DFT results

When Y<sub>2</sub>Cu<sub>4</sub>AlGe<sub>3</sub> (P-4m2) is calculated with r2SCAN-L, the near-Fermi-level density of states (DOS, window half-width ≈ 0.4 eV) is 0.326 states/eV per atom.

When the (11-20) surface of RuCo2Ni (P-6m2) (5.1 Å film) is calculated with PBEsol, the work function Φ is 4.60 eV.

When Sr<sub>2</sub>PtAl(11-20) (R3m) (8.7 Å film) is calculated with MS-B86bl (remark: doubtful), the near-Fermi-level density of states (DOS, window half-width ≈ 0.2 eV) is 0.769 states/eV per atom.

When Mn2B (I4/mcm) is calculated with r2SCAN, the near-Fermi-level density of states (DOS, window half-width ≈ 0.4 eV) is 0.930 states/eV per atom.

When CaYPt<sub>2</sub>(110) (Fm-3m) (12.1 Å film) is calculated with PBEsol (remark: doubtful), the near-Fermi-level density of states (DOS, window half-width ≈ 0.2 eV) is 0.547 states/eV per atom.

When I replacing Se (next to 3 Cu and 3 Hf) in Cu<sub>2</sub>HfSe<sub>3</sub> (P-1) (1 in 12) is calculated with MS-B86bl (remark: doubtful: it includes the strain energy of another functional's geometry), the ΔE<sub>sub</sub> is 1.82 eV.

We ran PBEsol on Mn replacing Co (6-fold site) in Sc<sub>3</sub>Co<sub>2</sub>In<sub>4</sub> (P-6) (1 in 6) and found that its ΔE<sub>sub</sub> is 0.76 eV.

We ran r2SCAN on δ-PtBi<sub>2</sub>(010) (10.2 Å film) and found that its surface energy γ is 0.68 J/m2.

When TaNbW<sub>4</sub>(11-20) (P-3m1) (6.8 Å film) is calculated with optPBE-vdW (remark: doubtful: it includes the strain energy of another functional's geometry), the surface energy γ is 3.13 J/m2.

When Hf<sub>3</sub>In<sub>4</sub> (P4/mbm) is calculated with WC, the near-Fermi-level density of states (DOS, window half-width ≈ 0.4 eV) is 0.670 states/eV per atom.

When CuAgB<sub>2</sub>Se<sub>4</sub> (I-4) is calculated with HSE06, the heat of formation is -0.18 eV/atom.

We ran HSE06 on KRhTe<sub>2</sub>(11-20) (R3m) (6.1 Å film) and found that its CBM depth below vacuum is 3.25 eV.

When GaS (Pnnm) is calculated with PBEsol, the atomic volume is 22.0 A^3/atom. Measurements on GaS (P63/mmc) find a volume of 21.57 Å³/atom (diffraction).

When In substituting for Ge in Sn2GeSi2 (P-1) (1 in 6) is calculated with PET-OMat-S (machine-learned potential), the ΔE<sub>sub</sub> is 0.30 eV.

When Ti replacing Sc in ScCu<sub>3</sub>Ga<sub>2</sub> (P6<sub>3</sub>/mmc) (1 in 6) is calculated with PBEsol, the ΔE<sub>sub</sub> is 0.66 eV.

We ran SevenNet-l3i5 (machine-learned potential) on Sc<sub>3</sub>In<sub>3</sub>Sb<sub>2</sub>Te<sub>4</sub> (P-1) and found that its heat of formation is -0.69 eV/atom.

We ran PBEsol on the (100) surface of Sr2RuCuO6 (I4/m) (7.9 Å film) and found that its work function Φ is 5.01 eV.

We ran RPA@PBEsol on W2Co2NiRh (C2) (remark: doubtful: it includes the strain energy of another functional's geometry) and found that its heat of formation is 0.05 eV/atom.

We ran SevenNet-l3i5 (machine-learned potential) on S replacing O (site 1 of 9) in α-Zn<sub>3</sub>BPO<sub>7</sub> (1 in 28) and found that its ΔE<sub>sub</sub> is 2.88 eV.

We ran r2SCAN on Fe replacing vanadium in V<sub>2</sub>GaC (P6<sub>3</sub>/mmc) (6.25% Fe) and found that its cell parameter a is 2.920 Å, its lattice parameter c is 12.74 Å, its mean dopant-site bond length (CN = 3) is 2.024 Å and its relative change in volume per atom is -0.210 %.

When Ba<sub>3</sub>Zr<sub>2</sub>O<sub>6</sub> (I4/mmm) is calculated with rSCAN (remark: doubtful: the average over energy may be far from the value at the Fermi level itself, and can even change the other way), the near-Fermi-level density of states (DOS, window half-width ≈ 0.4 eV) is 0.188 states/eV per atom.

We ran PBEsol+D3(BJ) on a neutral S-on-Se antisite in Ba<sub>3</sub>SSe<sub>2</sub> (P-3m1) (24-atom cell, from the pure elements) and found that its E<sub>f</sub> is -0.39 eV.

We ran LDA on a film with its surfaces parallel to the (100) planes of FeIr<sub>2</sub>Pt (about 8 Å thick) and found that its near-Fermi-level density of states (DOS, window half-width ≈ 0.2 eV) is 1.206 states/eV per atom, its spin polarization around the Fermi energy is -13.30 % and its maximum spin magnetic moment on a single atom is 3.061 μ_B.

We ran PBEsol on MnAgIn<sub>2</sub>Se<sub>4</sub> (I-42m) and found that its atomic volume is 27.1 A^3/atom.